Calculated properties

CoNiSi4 [R-3m]
functional: DFT (PBE)
density of states within about 0.2 eV of the Fermi level: 0.190 states/eV per atom

ScFeGe [P-62m], (10-10) biaxial strain, ε = +0.5%
functional: PET-OMat-S (machine-learned potential)
volume: 16.1 Å³ per atom

CdSnO2 [P21/m]
functional: DFT (r2SCAN)
hole mass (harmonic mean over directions): 0.876 m_e

BiSbTe3, two-dimensional crystal, under an in-plane biaxial strain of +1.5%
functional: DFT (r2SCAN)
remark: doubtful
ionization energy: 5.46 eV

MgS [P63mc]
functional: DFT (PBEsol)
electron effective mass: 0.25 electron masses

Fe5Co2MnPtNi [Pm]
functional: DFT (r2SCAN)
magnetic moment: 2.23 μB per atom

tetragonal Ta [P4_2/mnm]
functional: DFT (PBEsol)
volume: 18.0 Å³ per atom
experiment: Ta (P-421m): volume 18.44 Å³/atom (295 K, diffraction)

Al5InAs3P3 [P1], uniaxially strained by +2.4% along [100]
functional: PBE0@PBE
theoretical band gap: 2.69 eV

GeSe2 [I-42d]
functional: DFT (PBE)
volume: 29.6 Å³ per atom

CuO, two-dimensional crystal, keeping the SnO lattice
functional: DFT (LDA)
density of states within about 0.2 eV of the Fermi level: 0.434 states/eV per atom

Sr2TiRuO6 [P4/mmm], at a pressure of 3 GPa
functional: AM05
magnetic moment: 0.03 μB per atom

PdNiSi2 [Pmc2_1], (100) biaxial strain, ε = +2%
functional: MACE-MPA-0 (machine-learned potential)
energy relative to the unstrained cell: 5.306 meV/atom
mean in-plane stress, positive in tension: 3.183 GPa

WSeTe, two-dimensional crystal, uniaxially strained by +1.5% along a shortest lattice vector
functional: DFT (PBEsol)
mean distance to the nearest neighbour: 2.591 Å
height between the outermost atoms: 3.475 Å
shortest distance from Se to its first shell of neighbours: 2.536 Å
longest distance from Se to its first shell of neighbours: 2.546 Å
transverse strain in the plane: -0.248 %

ZnScAlO4 [R3m]
functional: DFT (PBEsol)
theoretical smallest direct gap: 2.455 eV

Li2TiWF12 [R-3m], (0001) biaxial strain, ε = -1.5%
functional: PBE+D3(BJ)
strain normal to the (0001) plane: 0.895 %

TiNb2MoCo8 [P-4m2]
functional: DFT (PBE)
remark: doubtful
magnetic moment: 0.45 μB per atom

Nb2TiHfO8 [Pmmm]
functional: DFT (PBEsol)
volume: 11.6 Å³ per atom

BaCu2PBr [I4mm]
functional: PBE+D3
theoretical smallest direct gap: 0.699 eV

hexagonal diamond Si
functional: DFT (PBEsol)
theoretical smallest direct gap: 0.960 eV
experiment: Si (phase not stated): smallest direct gap 3.4 eV (4.2 K, at Γ point)

ScPb2NbO6 [Amm2]
functional: MS2
hole mass (harmonic mean over directions): 0.577 m_e

EuPt4Ge12 [Im-3]
functional: PBE+U
formation energy: -0.36 eV per atom

HfZr3Cu2 [P2/m]
functional: PET-OMat-S (machine-learned potential)
remark: without LO-TO splitting
highest zone-center phonon: 203 cm⁻¹

ZnO [P4/nmm]
functional: DFT (LDA)
remark: doubtful: it relaxed to a cell whose proportions differ from the given one's by over 8%
volume: 10.4 Å³ per atom
experiment: ZnO (P63mc): volume 11.90 Å³/atom (293 K, diffraction)

Ba2TaSnO6 [P4/mmm]
functional: DFT (PBEsol)
bulk modulus: 135 GPa

Cu3TeS3Cl [R3m], (0001) biaxial strain, ε = -0.8%
functional: DFT (PBE)
volume: 20.4 Å³ per atom
experiment: unstrained Cu3TeS3Cl (R3m): volume 20.25 Å³/atom (diffraction)

NiCl2, two-dimensional crystal
functional: PET-OMat-S (machine-learned potential)
formation energy: -0.81 eV per atom

AlAsO4 [I-4], (001) biaxial strain, ε = +1.6%
functional: MACE-MPA-0+D3(BJ) (machine-learned potential)
volume: 17.0 Å³ per atom
experiment: unstrained AlAsO4 (P3121): volume 13.66 Å³/atom (diffraction)

AlInGa2O6 [P-3m1], +1% biaxial strain in the (0001) plane
functional: DFT (PBEsol)
lattice constant a: 3.243 Å
lattice constant c: 11.87 Å
density: 5.790 g/cm³
mean distance to the nearest neighbour: 1.966 Å
shortest distance from Ga to its first shell of neighbours: 1.873 Å
longest distance from Ga to its first shell of neighbours: 1.987 Å

HfNbMo2 [P2/m]
functional: PET-MAD-S 1.6 (machine-learned potential)
bulk modulus: 152 GPa

GaAl3Sb2As2 [R3m]
functional: PET-OMAD-S (machine-learned potential)
remark: without LO-TO splitting
highest zone-center phonon: 354 cm⁻¹

InGaNAs [Pmm2]
functional: PBE+D3(BJ)
formation energy: -0.01 eV per atom

C54 TiSi2, (001) biaxial strain, ε = +3.6%
functional: WC
density of states within about 0.2 eV of the Fermi level: 0.358 states/eV per atom